First-principles data

In3AlP4 (indium aluminum phosphide) [I-42m], (211) face / r²SCAN / γ_surf 0.9 J m-2
TeSe [P1] / the RPA on formation and cohesion (on r2SCAN's orbitals) / RPA cohesive energy 2.30 eV/atom / formation energy in the random phase approximation -0.01 eV/atom
Zn4BeS5 (zinc beryllium sulfide) [I-4m2] / r2SCAN+rVV10 / enthalpy of formation -1.0 eV/atom
Zr3NbC4 (zirconium niobium carbide) [Pm-3m], bands: pbesol / PBEsol+Gutzwiller / DFT+Gutzwiller mass renormalization 1.01 / Sommerfeld coefficient γ per formula unit in the Gutzwiller approximation 3.9 mJ/(mol K²) / RMS local magnetic moment along one axis on the most magnetic site (Gutzwiller approximation) 1.63 μB
Y2Ir6B (yttrium iridium boride) [Fm-3m] / r²SCAN / volumetric mass density 16.15 g/cm³ / energy above the convex hull of competing phases -9 meV atom⁻¹ / E_coh per atom 7.06 eV/atom / Fermi-level density of states 0.40 per eV per atom
BiMn2O2(PO4) [Pnma] / r2SCAN+U / volumetric mass density 5.60 g/cm³ / energy above the convex hull of competing phases -13 meV atom⁻¹
MnFeB [C2/m], (101) surface / r²SCAN / γ_surf 2.4 J m-2
Ca2Cu2Si [Immm] / r²SCAN / enthalpy of formation -0.3 eV/atom
Hf3TiN2 (hafnium titanium nitride) [Amm2] / PBEsol+DMFT at 600 K with a fixed double counting / minimum of the magnetic-ion character at the VBM and at the CBM (DMFT, 0 if gapless or if the gap is set by a wide band) 0.00 %
Mg4ZnO5 (magnesium zinc oxide) [I4/m] / HSE06 / enthalpy of formation -2.5 eV/atom
In4AsP3 [Amm2] / r²SCAN / magnetization M 0.0 Bohr magnetons per atom
Ba4Nb4O11 [P4/mmm] / r²SCAN / enthalpy of formation -2.9 eV/atom
ScAsTe [P4/nmm] / r2SCAN+rVV10 / enthalpy of formation -1.1 eV/atom
barium tritelluride [P-42_1m] / a photovoltaic cell's simulation (drift-diffusion, with HSE06's gap and AMSET on r2SCAN's bands) / power conversion efficiency (PCE) under sunlight 12.4 % / FF under sunlight 76 % / short-circuit current per unit incident power under solar illumination 240 mA/W / open-circuit voltage (VOC) in sunlight 0.68 V
Ti6GeN(12-32) surface [R-3m] / r²SCAN / E_vac − EF 3.7 eV
HfZrCo4B4 [P4/mmm], (112) surface, no spin / r²SCAN / γ_surf 2.9 J m-2
C2Te2F6(111) surface [P2_1/c] / r2SCAN+D4 / γ_surf 0.1 J m-2
hexagonal vanadium disilicide / r²SCAN / bulk modulus 188 GPa [experiment: bulk modulus = 167.2 GPa (single crystal, Hill average of measured single-crystal elastic constants)]
La6Ir2O (lanthanum iridium oxide) [P2_1/c] / r²SCAN / atomic volume 28 Å3/atom
AgCd2GaSe4 [I-42m], (101) surface / r2SCAN+rVV10 / γ_surf 0.5 J m-2
Zr2CuGeSi3(151) surface [Cmcm] / r²SCAN / γ_surf 1.7 J m-2
PtVO4 [Cmmm], start: HSE06 / spin-polarised G0W0@HSE06 (with r2SCAN+U's spin-orbit coupling added) / HSE06+G0W0 band gap with spin-orbit coupling 1.44 eV / CBM spin splitting (G0W0+SOC, HSE06 starting point) 0.00 eV / onset of unoccupied d states measured from EC (G0W0+SOC, HSE06 starting point) 0.00 eV
CuRuO4 (copper ruthenium oxide) [Cmmm] / r²SCAN / calculated band-gap energy 0.0 eV
MnFeAl [P63/mmc] / r²SCAN / enthalpy of formation -0.2 eV/atom
magnesium hexafluorotitanate [R-3] / SCAN / calculated band-gap energy 5.4 eV
NaPb2S3 (sodium lead sulfide) [Immm] / r²SCAN / atomic volume 24 Å3/atom
cubic barium fluoride [Fm-3m] / derived from diffusion Monte Carlo on cohesion (with LDA's fixed nodes) and from the RPA on formation and cohesion (on r2SCAN's orbitals) / cohesive energy missed by the RPA 0.19 eV/atom
Al2SiTe [I-42d] / the RPA on the bulk modulus (on r2SCAN's orbitals) / RPA bulk modulus 59.3 GPa
NaCl-type rubidium bromide / r²SCAN / volumetric mass density 3.31 g/cm³ / E_coh per atom 3.03 eV/atom [experiment: density = 3.35 g/cm³ (cubic, 298 K), cohesive energy = 141.6 kcal/mol, or 3.07 eV per atom (298 K)]
Nb3Zn3N (niobium zinc nitride) [Fd-3m] / r²SCAN / shear modulus μ 110 GPa / E 275 GPa
rubidium hexafluoroscandate [Fm-3m] / diffusion Monte Carlo on cohesion (with LDA's fixed nodes) / DMC cohesive energy 4.713 eV/atom
LaScSb (lanthanum scandium antimonide) [I4/mmm] / r²SCAN / magnetization M 0.6 Bohr magnetons per atom